First-principles data

- Sc5In2N7 (space group C2/m, monoclinic), biaxially strained by -2.25% in the (001) plane: r2SCAN (remark: doubtful) hole mass (harmonic mean over directions) 0.515 m_e, energy relative to the unstrained cell 18.33 meV/atom
- CSiO4 (space group P-3m1, trigonal): PBE (remark: doubtful) hole mass (harmonic mean over directions) 1.300 m_e
- PbAl2ZrO6 (space group P4/mmm, tetragonal): PW91 (remark: doubtful) hole mass (harmonic mean over directions) 0.718 m_e
- La5AlO9 (space group P3m1, trigonal): PBEsol hole mass (harmonic mean over directions) 4.133 m_e
- corundum-type In2O3, (0001)-plane biaxial strain: +3%, cell clamped out of plane: PBE hole mass (harmonic mean over directions) 2.690 m_e
- InAlN2 (space group P-6m2, hexagonal), pressure: 16 GPa: PBE hole mass (harmonic mean over directions) 0.598 m_e
- CdZnS2 (space group P6_3mc, hexagonal), biaxially strained by +1% in the (10-10) plane: PBEsol hole mass (harmonic mean over directions) 0.378 m_e, energy relative to the unstrained cell 1.263 meV/atom, mean in-plane stress, positive in tension 1.066 GPa
- rutile TiO2 (space group P4_2/mnm, tetragonal), biaxially strained by +0.75% in the (001) plane: r2SCAN hole mass (harmonic mean over directions) 3.146 m_e, energy relative to the unstrained cell 1.378 meV/atom, mean in-plane stress, positive in tension 2.791 GPa; vs expt.: unstrained TiO2 (anatase, I41/amd): hole mass = 0.8 m_e
- MgZnSe2 (space group Cm), +2.4% uniaxial strain along [001], other dimensions held: LDA hole mass (harmonic mean over directions) 0.332 m_e
- W3MoO12 (space group Amm2, orthorhombic), uniaxially strained by +2.4% along [010]: PBE (remark: doubtful) hole mass (harmonic mean over directions) 1.692 m_e
- YSc2In2N5 (space group R3m, rhombohedral), biaxially strained by -3% in the (0001) plane: WC hole mass (harmonic mean over directions) 0.419 m_e
- orthorhombic Sb2Se3 (space group Pnma): r2SCAN+D3(BJ) hole mass (harmonic mean over directions) 0.536 m_e
- Cu2AlGaO4 (space group P-3m1, trigonal): PBEsol (remark: doubtful) hole mass (harmonic mean over directions) 3.965 m_e
- rutile HfO2: PBE hole mass (harmonic mean over directions) 2.056 m_e, shear modulus (Hill average) 104.4 GPa, Young's modulus (Hill average) 269.3 GPa, elastic constant C11 269.1 GPa, elastic constant C12 183.8 GPa; vs expt.: HfO2 (P21/c): shear modulus = 109.2 GPa (powder, sonic resonance at room temperature); HfO2 (monoclinic, P21/c): Young's modulus = 240 GPa (298 K)
- Zr2GeSiO8 (space group C2/m, monoclinic): PBEsol hole mass (harmonic mean over directions) 1.736 m_e
- BaPbSn2O6 (space group P4/mmm, tetragonal): r2SCAN (remark: doubtful) hole mass (harmonic mean over directions) 1.446 m_e
- Ti4N4SO (space group Cm, monoclinic): PBEsol (remark: doubtful) hole mass (harmonic mean over directions) 3.285 m_e
- zinc blende ZnS, biaxially strained by +1.6% in the (001) plane: PBE hole mass (harmonic mean over directions) 0.368 m_e, energy relative to the unstrained cell 2.760 meV/atom, mean in-plane stress, positive in tension 1.342 GPa; vs expt.: unstrained ZnS (zincblende, F-43m): hole mass = 0.59 m_e (300 K)
- LiGaO2 (space group P4/mmm, tetragonal), uniaxially strained by +1.6% along [001]: LAK hole mass (harmonic mean over directions) 1.281 m_e, energy relative to the unstrained cell 2.905 meV/atom, uniaxial stress, positive in tension 7.971 GPa
- AlTaO4 (space group C2/m, monoclinic), biaxially strained by -3.6% in the (001) plane: PBEsol (remark: doubtful) hole mass (harmonic mean over directions) 2.432 m_e, energy relative to the unstrained cell 42.22 meV/atom
- delafossite AuAlO2 (space group R-3m, rhombohedral): PBEsol (remark: doubtful) hole mass (harmonic mean over directions) 0.396 m_e
- Sn3ZnO4 (space group Amm2, orthorhombic): PBE+D3(BJ) hole mass (harmonic mean over directions) 0.782 m_e
- GeSi2 (space group I-4m2, tetragonal), uniaxially strained by +2% along [001]: PBE hole mass (harmonic mean over directions) 0.159 m_e
- TaNbO5 (space group Pmn21), -1.5% biaxial strain in the (001) plane: PBEsol hole mass (harmonic mean over directions) 2.124 m_e, energy relative to the unstrained cell 6.454 meV/atom, mean in-plane stress, positive in tension -5.197 GPa
- CdMg3O4 (space group Pm): r2SCAN hole mass (harmonic mean over directions) 1.379 m_e
- InGa4N5 (space group I-4m2, tetragonal): PBEsol hole mass (harmonic mean over directions) 0.289 m_e
- GaAlBN3 (space group P3m1, trigonal): rev-vdW-DF2 hole mass (harmonic mean over directions) 0.756 m_e
- KNaH2Te2 (space group Pm, monoclinic), uniaxially strained by +1.2% along [010]: PBE hole mass (harmonic mean over directions) 0.642 m_e, energy relative to the unstrained cell -0.064 meV/atom, uniaxial stress, positive in tension -0.009 GPa
- TiSiO4 (space group P2, monoclinic): LDA+U (remark: doubtful) hole mass (harmonic mean over directions) 2.063 m_e
- GeC5 (space group P3m1), -1.2% biaxial strain in the (0001) plane: LDA hole mass (harmonic mean over directions) 0.479 m_e, energy relative to the unstrained cell 5.305 meV/atom, mean in-plane stress, positive in tension -9.802 GPa
- InHF2 (space group P4/mmm, tetragonal), (001)-plane biaxial strain: -2.4%, cell clamped out of plane: PBE hole mass (harmonic mean over directions) 0.577 m_e
- GaAlAsSb (space group P3m1, trigonal): MS2 hole mass (harmonic mean over directions) 0.174 m_e